Compound  Symmetry  System  observed  Functional  Result
HgZnSe2  R3m  -  -  r2SCAN0  computed smallest direct gap 1.462 eV
CdInPSe  R3m  on the lattice of CdInPS  -  GW (G0W0 from r2SCAN)  computed smallest direct gap 1.592 eV
orthorhombic Au2Cs3Br  Immm  at 4 GPa  -  r2SCANh  computed smallest direct gap 2.245 eV
tetragonal CdSiN2  I-42d  -2.4% biaxial strain in the (001) plane  -  HSE06  computed smallest direct gap 3.742 eV; energy relative to the unstrained cell 10.04 meV/atom; mean in-plane stress, positive in tension -5.875 GPa
tetragonal ordered Mg0.5Zn0.5Te  P-4m2  +1.5% biaxial strain in the (100) plane  -  HSE06  computed smallest direct gap 2.318 eV
orthorhombic Zr2CaTeO8  Cmmm  +3% biaxial strain in the (001) plane  -  r2SCAN  computed smallest direct gap 2.865 eV
rhombohedral ordered Mg0.4Cd0.6S  R3m  at 0.5 GPa  -  HSE06  computed smallest direct gap 2.738 eV
CdB2PbO6  R-3  -  -  GAM  computed smallest direct gap 2.091 eV
hexagonal YN (yttrium nitride)  P6_3/mmc  -  YN (Fm-3m): smallest direct gap = 1.45 eV (powder, optical absorption edge)  r2SCAN+rVV10  computed smallest direct gap 1.361 eV
Ga4AlP3As2  R3m  on the lattice of In4AlP3As2  -  HSE06  computed smallest direct gap 0.673 eV
tetragonal Cd2SiO4 (cadmium orthosilicate)  I-42d  on the lattice of Zn2SiO4  -  HSE06  computed smallest direct gap 3.543 eV
trigonal Ag2PbS2  P-3m1  on the lattice of BaAg2S2  -  HSE06  computed smallest direct gap 1.176 eV
NbTe2Br2  P-1  +4.5% biaxial strain in the (001) plane, other dimensions held  -  HSE06+D3(BJ)  computed smallest direct gap 1.245 eV
orthorhombic Li2KSb  Pmmn  on the lattice of KLi2As  -  HSE06  computed smallest direct gap 1.536 eV
monoclinic InGeS3  C2/m  -3% biaxial strain in the (001) plane  -  mBJ  computed smallest direct gap 2.095 eV
Ca2SiF8  C2/m  -  -  HSE06  computed smallest direct gap 9.558 eV